Computed values

Q: What does PET-MAD-S 1.6 (machine-learned potential) give for AlNb4 (I4/m)?
A: The lowest optical phonon at the zone centre (negative if imaginary) is 148.4 cm⁻¹.

Task: estimate the DD-r2SCANH result for lead hafnate (PbHfO3) (R3c).
Answer: calculated band gap 4.6 eV
In the lab, PbHfO3 (perovskite, Pbam) shows a band gap of 3.4 eV (optical measurement).

Task: estimate the PBEsol result for ordered Mg0.75Zn0.25O (P3m1) (+0.75% biaxial strain in the (0001) plane).
Answer: lowest optical phonon at the zone centre (negative if imaginary) 91.43 cm⁻¹, mean lattice thermal conductivity at 300 K 36.88 W/(m K), lattice thermal conductivity across the c axis at 300 K 45.62 W/(m K), lattice thermal conductivity along the c axis at 300 K 19.42 W/(m K) and mean lattice thermal conductivity at 300 K with a single isotope of each element 39.87 W/(m K)

Task: estimate the LDA result for GeSn2S3Se3 (R3).
Answer: mean electron effective mass 0.35 m_e

Task: estimate the vdW-DF3-opt1 result for Cu2AlBSe4 (I-4) (-3% uniaxial strain along [001]).
Answer: energy relative to the unstrained cell 3.621 meV/atom and uniaxial stress, positive in tension -1.856 GPa

Task: estimate the PET-OMat-S (machine-learned potential) result for In4Al2As3Sb3 (P3m1).
Answer: bulk modulus 45 GPa

Q: What does PBEsol give for Li2AgBiI6 (R3)?
A: The lowest optical phonon at the zone centre (negative if imaginary) is 17.81 cm⁻¹, the mean electronic relative permittivity is 5.857, the long-wavelength refractive index (mean over directions) is 2.420 and the birefringence (extraordinary less ordinary index) is -0.169.

Q: What does r2SCAN give for cinnabar (HgS) (P3221)?
A: The lowest optical phonon at the zone centre (negative if imaginary) is 36.44 cm⁻¹, the mean electronic relative permittivity is 6.770 and the long-wavelength refractive index (mean over directions) is 2.602.
Measurements on HgS (P3221) find an electronic permittivity of 7.9 (α, along c) and a refractive index of 2.85 (red, hexagonal, at 589 nm, lower of two listed values).